First-principles data

OFR2 run on Cu3Sn in P63/mmc, hexagonal finished: cell volume per atom = 14 Å3/atom; vs measured: Cu3Sn (Cmcm): volume = 14.29 Å³/atom (293 K, diffraction)
AM05 run on V3Cu2 in I4/mmm, tetragonal finished: cell volume per atom = 12 Å3/atom
PBEsol+D3(BJ) run on SrMg2Bi2 in Fmmm, orthorhombic finished: cell volume per atom = 29 Å3/atom
GGA-PBEsol run on KRbMg2P2 in P4mm, tetragonal finished: cell volume per atom = 25 Å3/atom
HSE run on ZnSnF6 in R-3, rhombohedral finished: cell volume per atom = 15 Å3/atom; vs measured: volume = 13.55 Å³/atom (diffraction)
r²SCAN run on CsRbK2Cl4 in P2/m finished: cell volume per atom = 35 Å3/atom
GFN1-xTB (tight binding) run on wurtzite BeSe in P63mc, hexagonal finished: cell volume per atom = 17 Å3/atom
r²SCAN run on RhCuTe4 in P2/m, monoclinic finished: cell volume per atom = 26 Å3/atom
r²SCAN run on Ti5GaAl4 in P4/mmm, tetragonal finished: cell volume per atom = 16 Å3/atom
HSE run on LaAg2Al3 in P6/mmm, hexagonal finished: cell volume per atom = 20 Å3/atom
SCAN run on B3As2Sb in P3m1, trigonal finished: cell volume per atom = 15 Å3/atom
r²SCAN+D3(BJ) run on SbS in P-3m1 finished: cell volume per atom = 26 Å3/atom